According to r2SCAN, B2 InPd (uniaxially strained by -1.5% along [001]) (remark: without LO-TO splitting) has a highest Γ-point phonon frequency of 143 cm-1.
At the PBEsol level, YAl₂N₃ (yttrium aluminum nitride) (P3m1, #156) (remark: without LO-TO splitting) shows a highest Γ-point phonon frequency of 773 cm-1.
At the PBEsol level, alpha-Ge₃N₄ (biaxial ε∥ = -0.8%, (0001) plane) (remark: without LO-TO splitting) shows a highest Γ-point phonon frequency of 884 cm-1. When unstrained Ge3N4 (Fd-3m) is measured, the highest zone-centre phonon is 856 cm⁻¹ (powder, Raman spectroscopy).
At the PBEsol level, LiAu2 (P-3m1) (+3.6% biaxial strain in the (0001) plane, other dimensions held) (remark: without LO-TO splitting) shows a highest Γ-point phonon frequency of 362 cm-1.
According to PBE+D3, SrCd₂As₂ (strontium cadmium arsenide) (P3̄m1, #164) (remark: without LO-TO splitting) has a highest Γ-point phonon frequency of 166 cm-1.
At the r2SCAN level, Pt2Mo-type Ni₂V (remark: without LO-TO splitting) shows a highest Γ-point phonon frequency of 280 cm-1.
According to MACE-MPA-0 (machine-learned potential), GeZrO4 (P-4m2) (remark: without LO-TO splitting) has a highest Γ-point phonon frequency of 670 cm-1. In experiments on GeZrO4 (I41/a), the highest zone-centre phonon is 802 cm⁻¹ (powder, Raman spectroscopy).
At the SevenNet-0 (machine-learned potential) level, SrPbSn₂O₆ (strontium lead tin oxide) (I4̄2m, #121) (remark: without LO-TO splitting) shows a highest Γ-point phonon frequency of 714 cm-1.
According to PBEsol, Al₄AsGaP₄ (R3m, #160) (remark: without LO-TO splitting) has a highest Γ-point phonon frequency of 466 cm-1.
At the CHGNet 0.3.0 (machine-learned potential) level, L12 Pt₃Sc (at the lattice parameters of TiPt₃) (remark: without LO-TO splitting) shows a highest Γ-point phonon frequency of 209 cm-1.
According to PET-OMAD-S (machine-learned potential), the Hf-Rh-Zn compound Hf₂Rh₃Zn₃ (P4mm, #99) (remark: without LO-TO splitting) has a highest Γ-point phonon frequency of 220 cm-1.
According to PET-OMat-S (machine-learned potential), Li2ZnTiO4 (P-6m2) (remark: without LO-TO splitting) has a highest Γ-point phonon frequency of 707 cm-1.
At the MACE-MPA-0 (machine-learned potential) level, Pb₂NbSnS₆ (lead niobium tin sulfide) (P4/mmm, #123) (remark: without LO-TO splitting) shows a highest Γ-point phonon frequency of 374 cm-1.
According to PET-OMat-S (machine-learned potential), Sc₅In₂N₇ (scandium indium nitride) (I4/mmm, #139) (remark: without LO-TO splitting) has a highest Γ-point phonon frequency of 611 cm-1.
At the MACE-MPA-0 (machine-learned potential) level, Sc2TaNbO8 (C2) (remark: without LO-TO splitting) shows a highest Γ-point phonon frequency of 785 cm-1.
At the MACE-MPA-0 (machine-learned potential) level, the Fe-Pt-Ni-Ga compound FePtNiGa (F4̄3m, #216) (remark: without LO-TO splitting) shows a highest Γ-point phonon frequency of 178 cm-1.